First-principles data

| formula | space group | system | method | remark | volume per atom [Å^3/atom] | measured |
|---|---|---|---|---|---|---|
| Ta5NbC3 | Cm | - | PBEsol | - | 14 | - |
| MgCd2O3 | Cmc21 | - | PBEsol | - | 15 | - |
| InGaAlP3 | P3m1 | (11-20)-plane biaxial strain: +0.75% | PBEsol | - | 22 | - |
| TaSe2 | P63/mmc | - | LDA | - | 21 | volume 21.58 Å³/atom (diffraction) |
| La3Ni4Si4 | Immm | -1% biaxial strain in the (001) plane | PBEsol | - | 18 | - |
| Se | Pm-3m | - | PBE+D3(BJ) | - | 22 | Se (P21/c): volume 30.13 Å³/atom (diffraction) |
| NiAs-type PtSn | P63/mmc | - | r2SCAN | - | 20 | volume 19.78 Å³/atom (diffraction) |
| ordered TaVGe0.5Si3.5 | Imm2 | - | r2SCAN | - | 14 | - |
| wurtzite GaN | P63mc | - | r2SCAN | - | 11 | volume 11.52 Å³/atom (diffraction) |
| Ta3SbO10 | Pm | -1.6% axial strain in the [100] direction | PBEsol | - | 16 | - |
| Co3Pt2Pd | P4/mmm | -0.8% axial strain in the [110] direction | PBEsol | - | 13 | - |
| ordered Mg0.25Cd0.25Zn0.5S | P3m1 | (0001)-plane biaxial strain: +0.5% | PBEsol | - | 22 | - |
| ordered TiW0.5Mo0.5Al6 | P4/mmm | - | EAM (force field) | doubtful: it relaxed to a cell whose proportions differ from the given one's by over 8% | 17 | - |
| ordered Hf0.25Zr0.25Ti0.5Si | Pm | - | vdW-DF | - | 17 | - |
| SiC | I-4m2 | (001)-plane biaxial strain: +2% | Tersoff (force field) | - | 11 | unstrained SiC (R3m): volume 10.36 Å³/atom (diffraction) |
| MgCu2-type ScAl2 | - | under 5 GPa | PET-OMAD-S (machine-learned potential) | - | 17 | - |
| ZrNbMo2N4 | P2/m | (001)-plane biaxial strain: +1.5% | PET-OMat-S (machine-learned potential) | - | 11 | - |
| rutile SnO2 | P42/mnm | under 6 GPa | rigid-ion Morse (force field) | - | 12 | SnO2 (P42/mnm) at ambient pressure: volume 11.92 Å³/atom (diffraction) |
| MoSSe | P63mc | - | optB88-vdW | - | 20 | - |
| CoNi4Si10 | R-3m | (0001)-plane biaxial strain: -1.2% | PET-OMat-S (machine-learned potential) | - | 13 | - |
| TlCu2TaS4 | Ama2 | (001)-plane biaxial strain: -1.2% | PBEsol | - | 22 | unstrained TlCu2TaS4 (Ama2): volume 23.07 Å³/atom (diffraction) |
| La2CoNi | R3m | - | PBE | - | 26 | - |
| Ag2PbO2 | C2/c | -4.5% biaxial strain in the (001) plane | r2SCAN | - | 17 | unstrained Ag2PbO2 (C2/c): volume 17.30 Å³/atom (diffraction) |
| cubic CsPbBr3 | - | (111)-plane biaxial strain: -1% | SCAN | - | 41 | unstrained CsPbBr3 (Pm-3m): volume 40.45 Å³/atom (diffraction) |